Computed values

* Mg3NiO4 (space group Pm-3m): HSE06 with independent particles, at 248 nm birefringence at 248 nm, if that lies below the direct gap, on HSE06's bands 0.000, refractive index at 248 nm, if that lies below the direct gap, on HSE06's bands 2.07
* NaGe2N3 (space group Cmc2_1): r2SCAN electronic permittivity by r2SCAN 4.67
* CaMn2O4 (space group Fddd): r²SCAN+U formation energy -2.42 eV per atom
* Ni2Mn3O8 (space group Pmn2_1): r²SCAN+U volume 10.0 Å³ per atom
* ordered Mg0.25Hg0.75S (space group I-42m): G₀W₀@r²SCAN, before the exciton calculated band gap by G0W0, before the exciton 1.45 eV
* CaCu(SeO3)2 (space group C2/c), temperature: 300: HSE06 (remark: without scattering by spins) lattice thermal conductivity in its best direction at 300 K by the Boltzmann equation in HSE06 3.79 W/(m K), mean lattice thermal conductivity with one isotope of each element at 300 K by the Boltzmann equation in HSE06 2.74 W/(m K), lattice thermal conductivity along a at 300 K by the Boltzmann equation in HSE06 1.87 W/(m K), lattice thermal conductivity along b at 300 K by the Boltzmann equation in HSE06 3.79 W/(m K), lattice thermal conductivity along c at 300 K by the Boltzmann equation in HSE06 2.50 W/(m K)
* Ca3YSe4 (space group Cmmm): r²SCAN+rVV10 formation energy -2.25 eV per atom
* Ag2MgSiTe4 (space group I-4): strained cells' stresses (r²SCAN+rVV10) longitudinal modulus, as AMSET was given it 64 GPa
* Sc2GeO5 (space group Amm2): r2SCAN electronic permittivity 3.97, lowest optical vibration at Γ 88 cm⁻¹, highest vibration at Γ, with the longitudinal shift 845 cm⁻¹, mean frequency of the polar vibrations 124 cm⁻¹
* Zr3TaN2 (space group R-3m): r2SCAN mean ε2 of the transitions between bands from 800 to 2500 nm 45.1, mean absorption of a small sphere in water from 700 to 1350 nm 5.4 μm² per μm³, mean absorption of a small sphere in water from 400 to 700 nm 20.7 μm² per μm³
* BaNiO3-type barium titanium trisulfide: r²SCAN+rVV10 spin polarisation of the current, negative for the minority spin 0.00 %, root-mean-square Fermi velocity 2.20 10⁵ m/s, lowest plasma frequency of any direction 0.53 eV, resistivity times mean free path 370.5 10⁻¹⁶ Ω m², resistivity times mean free path, along the best axis 338.1 10⁻¹⁶ Ω m², resistivity times mean free path, along the worst axis 389.2 10⁻¹⁶ Ω m²
* MgFeCrO4 (space group P4122), temperature: 300, mass of: Mg, mass: 52.0: Boltzmann equation in r²SCAN+U, with Mg's mass set to 52 (remark: without scattering by spins) mean lattice thermal conductivity at 300 K by the Boltzmann equation in r2SCAN+U, with one element's mass changed 28.92 W/(m K), lattice thermal conductivity in its best direction at 300 K by the Boltzmann equation in r2SCAN+U, with one element's mass changed 30.25 W/(m K), lattice thermal conductivity in its worst direction at 300 K by the Boltzmann equation in r2SCAN+U, with one element's mass changed 28.26 W/(m K), ratio of the best direction's lattice thermal conductivity to the worst's at 300 K by the Boltzmann equation in r2SCAN+U, with one element's mass changed 1.07, mean lattice thermal conductivity with one isotope of each element at 300 K by the Boltzmann equation in r2SCAN+U, with one element's mass changed 29.43 W/(m K), lattice thermal conductivity along a at 300 K by the Boltzmann equation in r2SCAN+U, with one element's mass changed 28.26 W/(m K)
* KCuZrS3 (space group Cmcm): HSE06 calculated band gap 1.48 eV; vs expt.: optical gap 1.4 eV (at an unstated temperature, by diffuse reflectance, on a powder)
* SmTh3Pt12 (space group P4/mmm): r2SCAN depth of absorption at 30.4 nm by TDDFT 11.4 nm, depth of absorption at 58.4 nm by TDDFT 5.2 nm, reflectance at 30.4 nm by TDDFT 2.91 %, reflectance at 58.4 nm by TDDFT 17.5 %
* B2 ZrRu (space group Pm-3m): r2SCAN product of λ and the phonons' mean square energy in r2SCAN, with any correction for spin-orbit coupling 77 meV², logarithmic mean energy of the phonons that couple 20.8 meV
* Y4CuTe3 (space group Cmmm): Boltzmann equation in the hybrid HSE06 (remark: without scattering by electrons; metallic, and in good metals electrons carry most of the heat; the lattice part leaves out scattering by electrons, so may be too high) ratio of the best direction's lattice thermal conductivity to the worst's at 300 K by the Boltzmann equation in HSE06 1.29, lattice thermal conductivity in HSE06 at 300 K in the worst direction 6.43 W/(m K), mean lattice thermal conductivity at 300 K by the Boltzmann equation in HSE06 7.44 W/(m K)
* ordered BeGe0.5Si0.5As2 (space group I-4): HSE06 calculated band gap 1.25 eV
* BaCuSn2(131) surface (space group Cmcm): r2SCAN work function 3.37 eV
* AgCu2SbS4 (space group I-42m): r²SCAN+rVV10 formation energy -0.26 eV per atom
* GaAl2Te3 (space group C2/m): fully quasi-harmonic phonons in HSE06+D3 (with r²SCAN's k-mesh correction) mean linear thermal expansion at 300 K in the full quasi-harmonic approximation by HSE06 9.7 10⁻⁶/K
* PdAs2O6 (palladium(II) metaarsenate) (space group P-31m): r2SCAN density 6.15 g/cm³, energy above competing phases -22 meV/atom
* Cu2ZrGa (space group P63/mmc): r2SCAN London penetration depth without defects in r2SCAN, with any correction for spin-orbit coupling 62 nm, coherence length without defects in r2SCAN, with any correction for spin-orbit coupling 844 nm, product of λ and the phonons' mean square energy in r2SCAN, with any correction for spin-orbit coupling 119 meV², logarithmic mean energy of the phonons that couple in r2SCAN, with any correction for spin-orbit coupling 14.0 meV
* LaIr2O6 (space group P-31m): r2SCAN calculated band gap 0.33 eV
* B1 lead monosulfide(311) surface: r2SCAN surface energy 0.32 J/m²